First-principles data

Q: What does MACE-MPA-0 (machine-learned potential) give for tetragonal LaFePtGe2 [I-4m2, tetragonal] ((001) in-plane biaxial strain of +1.5%)?
A: The cell volume per atom is 19.0 Å^3/atom.

Task: estimate the MACE-MPA-0 (machine-learned potential) result for Fe2ZrSi2 [I4/mmm] (-2.4% biaxial strain in the (001) plane).
Answer: cell volume per atom 13.8 Å^3/atom

Task: estimate the PET-OMat-S (machine-learned potential) result for orthorhombic B4NP2As [Amm2, orthorhombic] (at 4 GPa).
Answer: cell volume per atom 10.6 Å^3/atom

Task: estimate the PET-OMat-S (machine-learned potential) result for orthorhombic PbAs2S4 [Pnma, orthorhombic] ((010) in-plane biaxial strain of +0.75%).
Answer: cell volume per atom 24.1 Å^3/atom
When unstrained PbAs2S4 (Pnma) is measured, the volume is 23.16 Å³/atom (diffraction).

Q: What does PBE+D3(BJ) give for hexagonal TiZrSe4 [P-6m2, hexagonal]?
A: The cell volume per atom is 22.8 Å^3/atom.
Experiment gives TiZrSe4 (P2/m) a volume of 23.13 Å³/atom (diffraction).

Q: What does DFT-PBE give for HfVCo2Si2 [Pmc21]?
A: The cell volume per atom is 13.3 Å^3/atom.

Task: estimate the DFT (LDA) result for cubic Cu (copper) [Fm-3m, cubic].
Answer: cell volume per atom 10.8 Å^3/atom
Measurements on it find a volume of 11.81 Å³/atom (diffraction).

Task: estimate the MACE-MPA-0 (machine-learned potential) result for orthorhombic Rb5Cl3Br2 [Immm, orthorhombic].
Answer: cell volume per atom 39.2 Å^3/atom